Simulation summary

Formula, Space group, System, Method, Remark, Result, measured
orthorhombic bismuth selenide, "Pnma, No. 62", under biaxial strain of +1.5% in the (001) plane, r2SCAN meta-GGA, -, longest distance from Se to its first shell of neighbours 3.220 Å; strain normal to the (001) plane -1.011 %, -
Zn2BeMg3S6, "Cm, No. 8", -, HSE06 hybrid DFT, doubtful: it includes the strain energy of another functional's geometry, formation energy -1.24 eV/atom, -
LuSF, "R-3m, No. 166", -, DFT (PBEsol), -, volume 17.9 Å³/atom, volume = 18.72 Å³/atom (diffraction)
Sn3In2Ag3, "R-3m, No. 166", -, r2SCAN meta-GGA, -, density 8.153 g/cm³, -
arsenic trisulfide, "P21/m, No. 11", -, SOGGA11, -, mean electron effective mass 0.14 m_e, -
ordered Sn0.5Ge0.5O2, "I-4, No. 82", -, DFT (PBEsol), -, onset of strong absorption (10 per μm) 3.516 eV; reflectance at 589 nm 9.245 %; refractive index at 589 nm 1.874; extinction coefficient at 589 nm 0.000; refractive index at 193 nm 1.744; extinction coefficient at 193 nm 0.271, -
SnCs2Cl2At2, "I4/mmm, No. 139", -, TASK, -, hole mass (harmonic mean over directions) 0.386 m_e, -
Rh2NiTi3, "P4/mmm, No. 123", -, PET-OMat-S (machine-learned potential), -, elastic constant C44 52.41 GPa; Poisson's ratio (Hill average) 0.383; longitudinal speed of sound in a polycrystal 5.470 km/s; transverse speed of sound in a polycrystal 2.381 km/s; elastic Debye temperature 328.3 K, -
NiH3, "Pm-3m, No. 221", -, r2SCAN meta-GGA, -, density of states within about 0.2 eV of the Fermi level 0.211 states/eV per atom; mean Fermi velocity 6.247 10⁵ m/s, -
In8PdCe2, "P4/mmm, No. 123", +1.5% [100] uniaxial strain, DFT (PBEsol), -, "largest spin moment on one atom 0.517 μB; energy relative to the unstrained cell 1.584 meV/atom; uniaxial stress, positive in tension 1.528 GPa", -
Sn3Ge12Si, P3m1, -, MACE-MPA-0 (machine-learned potential), -, formation energy 0.05 eV/atom, -
RhAsS, Pmn21, -, DFT (PBEsol), doubtful: the gap is so narrow that the bands may be crossed or inverted, calculated band gap 0.10 eV, RhAsS (phase not stated): band gap = 1.2 eV
Ni3PtCo2, "R-3m, No. 166", -, LDA (VWN), -, net magnetic moment 0.92 μB/atom, -
Zn2Cd3MgS6, "P3m1, No. 156", -, DFT (PBEsol), -, density 4.205 g/cm³; mean distance to the nearest neighbour 2.420 Å; lattice constant a 3.981 Å; lattice constant c 19.69 Å; mean distance from the S site to its 4 nearest neighbours 2.448 Å, -
BaSnF6, Fm-3m, +1.6% biaxial strain in the (111) plane, B3LYP, -, calculated smallest direct gap 8.247 eV, -
ordered Mg0.8Zn0.2Se0.2Te0.8, "Cm, No. 8", -, r2SCAN meta-GGA, -, volume 31.1 Å³/atom, -